hexagonal Ac₆AgIn₂ (P6̄2m) by r²SCAN => atomic volume 37.8 Å3/atom
V4Si2O11 (P1) by PBE+U => atomic volume 10.7 Å3/atom
tetragonal BaSrBe₄As₄ (P4/mmm) by r²SCAN => atomic volume 19.2 Å3/atom
half-Heusler TaRuSb by GGA-PBE => atomic volume 19.7 Å3/atom
Rb2MnF6 (P63mc) by GGA-PBE => atomic volume 17.6 Å3/atom; vs experimental value: volume 15.67 Å³/atom (diffraction)
rock-salt cesium bromide by r²SCAN => atomic volume 49.0 Å3/atom
rhombohedral SnGe₄Te₅ (R3m) by r2SCAN+rVV10 => atomic volume 28.1 Å3/atom
cubic Tl₃NbTe₄ (I4̄3m) by HSE => atomic volume 37.0 Å3/atom
cubic Ra₂UZrO₆ (Fm3̄m) by r2SCAN+U => atomic volume 16.7 Å3/atom
α-iron by GGA-PBE => atomic volume 11.3 Å3/atom; vs experimental value: volume 11.84 Å³/atom (diffraction)
Zn3Al2Te6 (C2) by HSEsol => atomic volume 29.2 Å3/atom
inverse spinel cobalt ferrite (Imma) by r2SCAN+U => atomic volume 10.6 Å3/atom